{"compound": "tetragonal copper indium telluride", "space_group": "I-42d", "system": "biaxially strained by -0.5% in the (110) plane", "method": "HSE06", "calculated VBM–CBM gap [eV]": 1.0, "expt.": "unstrained CuInTe2 (I-42d): band gap 0.95 eV"}
{"compound": "orthorhombic bromine monochloride", "space_group": "Cmcm", "system": "biaxially strained by -1% in the (100) plane", "method": "HSE06+D3", "calculated VBM–CBM gap [eV]": 3.2}
{"compound": "Ca2PdNiZn", "space_group": "Imm2", "method": "LDA", "calculated VBM–CBM gap [eV]": 0.0}
{"compound": "2H-barium nickelate", "system": "biaxially strained by +1% in the (0001) plane", "method": "TASK", "calculated VBM–CBM gap [eV]": 1.7}
{"compound": "monoclinic Mg2Cd2STe3", "space_group": "Cm", "system": "biaxially strained by -1.2% in the (001) plane", "method": "HSE06", "calculated VBM–CBM gap [eV]": 2.0}
{"compound": "orthorhombic BaSrSnGe", "space_group": "Amm2", "method": "HSE06", "calculated VBM–CBM gap [eV]": 0.0}
{"compound": "PbO", "space_group": "I4/m", "method": "rVV10", "calculated VBM–CBM gap [eV]": 1.0, "expt.": "PbO (phase not stated): band gap 2.0 eV"}
{"compound": "orthorhombic K2Li2SnTe4", "space_group": "Fmm2", "system": "biaxially strained by +3.6% in the (001) plane, cell otherwise fixed", "method": "HSE06", "calculated VBM–CBM gap [eV]": 1.9}
{"compound": "rhombohedral Nb2Mo3", "space_group": "R-3m", "method": "LDA", "calculated VBM–CBM gap [eV]": 0.0}
{"compound": "InCuSb2", "space_group": "Cmmm", "method": "HSE06", "calculated VBM–CBM gap [eV]": 0.0}
{"compound": "orthorhombic CaLaIn4", "space_group": "Imm2", "system": "-3% axial strain along [100] at fixed cross-section", "method": "HSE06", "calculated VBM–CBM gap [eV]": 0.0}
{"compound": "rhombohedral Ba2AuAs", "space_group": "R-3m", "method": "HSE06", "calculated VBM–CBM gap [eV]": 1.1}
{"compound": "rhombohedral Ga3AlP2Sb2", "space_group": "R3m", "method": "HSE06", "calculated VBM–CBM gap [eV]": 0.3}
{"compound": "tetragonal platinum(II) sulfide", "system": "+2.25% shear, axes [110] and [001]", "method": "BEEF-vdW", "calculated VBM–CBM gap [eV]": 0.3, "expt.": "unstrained PtS (tetragonal, B17, P42/mmc): optical gap 0.8 eV (polycrystal)"}
{"compound": "tetragonal Er2ScInO", "space_group": "P4/mmm", "method": "HSEsol", "calculated VBM–CBM gap [eV]": 0.0}
{"compound": "Mo2Ag2Cu", "space_group": "I4mm", "system": "+2.4% uniaxial strain along [001]", "method": "HISS", "calculated VBM–CBM gap [eV]": 0.0}
{"compound": "GaBrI2", "space_group": "P-1", "system": "at 2 GPa", "method": "r2SCANh", "calculated VBM–CBM gap [eV]": 2.7}
{"compound": "tetragonal YMoPb", "space_group": "P4/nmm", "method": "PBEsol", "calculated VBM–CBM gap [eV]": 0.0}
{"compound": "tetragonal MgZr3", "space_group": "I4/mmm", "method": "HISS", "calculated VBM–CBM gap [eV]": 0.0}
{"compound": "orthorhombic AgGaSTe", "space_group": "I2_12_12_1", "method": "PBEsol", "calculated VBM–CBM gap [eV]": 0.5}
{"compound": "Rb2PdSe2", "space_group": "Immm", "method": "r2SCAN+D3(BJ)", "calculated VBM–CBM gap [eV]": 1.1}
{"compound": "cubic Hg3CdS4", "space_group": "P-43m", "system": "at the lattice parameters of Hg3ZnS4", "method": "HSE06", "calculated VBM–CBM gap [eV]": 0.9}
{"compound": "SrZnO2", "space_group": "R-3m", "system": "at 3 GPa", "method": "DD-RSH-CAM", "calculated VBM–CBM gap [eV]": 5.6, "expt.": "SrZnO2 (Pnma): band gap 3.95 eV (nanostructure, optical absorption edge)"}
{"compound": "TiCu2Pt", "space_group": "P4mm", "method": "LDA", "calculated VBM–CBM gap [eV]": 0.0}